Computed values

crystal & space group & system & theory & remark & formation energy [eV per atom] & expt. \\
\hline
Pd4GeSi & P-6m2 & - & DFT-PBEsol & - & -0.5 & - \\
trigonal Al₂SeS & P3m1, No. 156 & - & PBE+D3(BJ) & - & -0.8 & - \\
cubic Co₄N & P4̄3m, No. 215 & - & DFT-PBE & - & 0.3 & - \\
monoclinic Cd₇SeSTe₅ & Cm, No. 8 & - & DFT-PBEsol & doubtful: it includes the strain energy of another functional's geometry & -0.4 & - \\
tetragonal Hg₂ZnS₂Se & I4̄m2, No. 119 & - & PET-OMAD-S (machine-learned potential) & - & -0.4 & - \\
BiTaS4 & P2/m & - & PET-OMat-S (machine-learned potential) & doubtful: it includes the strain energy of another functional's geometry & -0.6 & - \\
ScInN2 & P4/mmm & - & DFT-PBEsol & - & -0.9 & - \\
Ta2Co3Sb4 & P63/mmc & - & DFT-PBE & - & 0.2 & - \\
trigonal In₂Ga₂SSe₃ & P3m1, No. 156 & - & PET-OMat-S+D3(BJ) (machine-learned potential) & - & -0.5 & - \\
rhombohedral TlInV₂O₆ & R3̄, No. 148 & R-3 order with 0% unlike pairs & MS2 & doubtful: it includes the strain energy of another functional's geometry & -1.6 & - \\
monoclinic ZrTiSiGe & Pm, No. 6 & - & AM05 & doubtful: it includes the strain energy of another functional's geometry & -0.8 & - \\
tetragonal La₂HgGeO₆ & P4/mmm, No. 123 & - & MACE-MPA-0 (machine-learned potential) & - & -2.1 & - \\
trigonal Hg₄SSeTe₂ & P3m1, No. 156 & - & DFT-r2SCAN & doubtful & -0.2 & - \\
rhombohedral NiFe & R3̄m, No. 166 & - & SevenNet-l3i5 (machine-learned potential) & - & 0.0 & - \\
α-quartz SiO₂ & P3₁21, No. 152 & - & DFT-PBE & - & -2.8 & formation enthalpy -910.9 kJ/mol, or -3.147 eV/atom (298 K, Kubaschewski thermochemical tables) \\
Cd2OFCl & Cmme & - & DFT-PBEsol & doubtful: it includes the strain energy of another functional's geometry & -1.3 & - \\
In3Ga5Sb8 & Pm & - & r²SCAN+D4 & doubtful: it includes the strain energy of another functional's geometry & -0.2 & - \\
hexagonal EuPt₄Tl₂In₂ & P6₃/mmc, No. 194 & - & PBE+U & - & -0.4 & - \\
lithium niobate-type ZnGeO₃ & - & - & MACE-MPA-0 (machine-learned potential) & - & -1.6 & - \\
3C-GeC & - & - & DFT-r2SCAN & - & 0.3 & - \\
orthorhombic IrWO₅ & Amm2, No. 38 & - & vdW-DF & - & -1.5 & - \\
RuNiGa2 & P4/mmm & - & revPBE & - & -0.3 & - \\
rhombohedral Cs₄HfTiCl₁₂ & R3̄m, No. 166 & - & DFT-PBEsol & - & -2.0 & - \\
monoclinic BiSb₃SeTe₅ & Cm, No. 8 & - & PBE+D3(BJ) & - & -0.2 & - \\
tetragonal HgZn₄S₅ & I4̄m2, No. 119 & - & MACE-MPA-0 (machine-learned potential) & - & -0.7 & - \\
AuInSn2 & P-3m1 & - & WC & - & -0.1 & - \\
Sn2GeSi & R3m & - & PET-OMat-S (machine-learned potential) & - & 0.2 & - \\
tetragonal YGe₂NbO₈ & I4̄, No. 82 & - & DFT (LDA) & - & -2.8 & - \\
rhombohedral CuSbTe₂ & R3̄m, No. 166 & - & PW91 & doubtful: it includes the strain energy of another functional's geometry & 0.0 & - \\
Nb2W3C2N3 & Pm & - & PET-OMat-S (machine-learned potential) & - & -0.6 & - \\
GeO2 & I-4m2 & - & DFT-PBE & - & -1.6 & GeO2 (phase not stated): formation enthalpy -580 kJ/mol (298 K) \\
PbAl2O4 & Ama2 & - & DFT-PBE & doubtful: it includes the strain energy of another functional's geometry & -2.5 & - \\